DFT results

* GdCo12B6 [R-3m, rhombohedral]: r2SCAN volume 9.8 Å³/atom
* C6H4O4N2 [P2_1/c, monoclinic]: r2SCAN+rVV10 energy of formation -0.10 eV/atom; vs expt.: formation enthalpy = -38.01 kJ/mol (combustion calorimetry)
* baddeleyite-type hafnia, interstitial H atom: derived from HSE06, and from the study of a defect (r2SCAN, against HSE06's band edges) formation energy of H⁺ at hydrogen's donor level 2.15 eV
* Sc4SnO [C2/c, monoclinic], (310) slab: r2SCAN surface energy 1.32 J/m2
* La6Au2N [P2_1/c, monoclinic], (011) slab: r2SCAN surface energy 0.77 J/m2
* aluminium sulfide [R-3c, rhombohedral]: r2SCAN+rVV10 volume 17.1 Å³/atom
* Sc3InO [Pm-3m, cubic]: r2SCAN+rVV10 volume 17.3 Å³/atom
* Sc6SiS5 [C2/m, monoclinic]: r2SCAN+rVV10 density 3.51 g/cm³, energy above competing phases 3 meV/atom, cohesive energy 5.73 eV/atom, states at Fermi level 0.41 per eV per atom
* quartz-type gallium phosphate, (01-12) slab: band alignment in G0W0 (on r2SCAN's bands) ionisation energy by G0W0 at the most stable face 10.47 eV, electron affinity by G0W0 at the most stable face 2.15 eV
* LiAg5Cd4 [P-1, triclinic], (001) slab: RPA, on RPBE's structures (remark: relaxed again to a volume 9% larger than its try's) adsorption energy of CO in the RPA 0.07 eV
* Sc2BC2 [I4/mmm, tetragonal]: PBEsol shear modulus 77 GPa, Young's modulus 197 GPa
* Zr30PtSn18Si5 [R-3m]: r2SCAN density 7.51 g/cm³, energy above competing phases 5 meV/atom, cohesive energy 5.56 eV/atom, states at Fermi level 0.56 per eV per atom
* Co5Os11 [P4/mmm, tetragonal]: r2SCAN (remark: the magnetic order is undecided) largest atomic moment 1.66 μB, magnetisation 0.00 T, size of the spin polarisation at Fermi level 0.00 %
* Ta11ReSi24 [C2, monoclinic]: r2SCAN net moment 0.00 μB/atom
* LiAgO [I4/mmm, tetragonal]: HSE06 calculated band gap 2.40 eV
* LaScCu4 [P6/mmm], (10-12) surface: r2SCAN+rVV10 work function 3.48 eV
* Zr4CN3 [Pm-3m, cubic]: r2SCAN bulk modulus 256 GPa
* Ra2Sn [Pnma]: r2SCAN calculated band gap 0.16 eV
* Zr3O [P6_322, hexagonal], (11-21) slab: r2SCAN surface energy 1.77 J/m2
* Sc3AsTe3 [P21/m]: r2SCAN+rVV10 net moment 0.00 μB/atom
* Y2MnS4 [Cmc2_1, orthorhombic]: r2SCAN+rVV10 shear modulus 37 GPa, Young's modulus 96 GPa
* Bi2CdO4 [P-1]: r2SCAN density 7.95 g/cm³, energy above competing phases 54 meV/atom, cohesive energy 3.66 eV/atom
* ZrAu4 [Pnma, orthorhombic]: r2SCAN volume 18.1 Å³/atom
* Sb4As3 [R-3m, rhombohedral], (0001) slab: r2SCAN+rVV10 surface energy 0.24 J/m2